DFT results

[r2SCAN] Sr2HfTiO6 in Fm-3m: distance to the next valence band = 0.00 eV
[r2SCAN] Mn2Fe2IrPtAl2 in P-4m2: magnetisation = 0.009 T, spin polarisation at Fermi level = -12 %
[r2SCAN] La2PdCuSi2 in P-6m2: colour CIELAB (L*) = 67, colour CIELAB (a*) = 17, colour CIELAB (b*) = 0.00, colour CIELAB (C*) = 17
[r2SCAN] Ag2Au3 in I4/mmm: states at the Fermi level = 0.26 per eV per atom
[r2SCAN] Mg2NiPd in P4/mmm: unscreened plasma energy of free electrons = 6.28 eV, least unscreened plasma energy over polarisations = 6.23 eV, lowest plasmon = 14.29 eV, plasmonic quality −ε1/ε2 at 633 nm = 0.60, sunlight absorbed by an opaque piece = 31 %, daylight through a 10 nm film = 34 %
[r2SCAN+U] ScCrO3 in P213: electron density of states mass = 10 m_e, effective density of conduction states at 300 K = 8.5e+20 per cm³, distance to the next conduction band of its spin = 0.01 eV, hole mass = 10 m_e, hole density of states mass = 13 m_e, effective density of valence states at 300 K = 1.2e+21 per cm³
[r2SCAN shifted to the HSE06 gap+SOC] CaScNpO6 in P-31c: onset of direct absorption at 1 per μm = 2.86 eV, theoretical onset above band gap = 0.04 eV, onset of direct absorption at 10 per μm = 4.02 eV, direct absorption at 589 nm = 0.00 per μm, efficiency of an ideal solar cell 0.5 μm thick by direct absorption = 6.1 %
[r2SCAN] FeB-type YPt: formation energy = -1.4 eV per atom; vs measured: formation enthalpy = -208 kJ/mol (powder, direct synthesis calorimetry at 1473 K)
[r2SCAN] Mg4Ga in Imma: mean Bader charge (Mg) = 0.72 e, mean Bader charge (Ga) = -2.89 e
[r2SCAN] Ba2Mg6Ga3 in P-62m: wavelength (dip in reflectance) = 550 nm, reflectance (dip in reflectance) = 46 %
[r2SCAN] Ca3Au8Sn in R3m: absorption of a small sphere in water (400 to 700 nm) = 23 μm²/μm³, absorption of a small sphere in water (700 to 1350 nm) = 3.9 μm²/μm³
[r2SCAN] Ca3Ni2Zn2As4 in P-3m1: volume = 20 Å³ per atom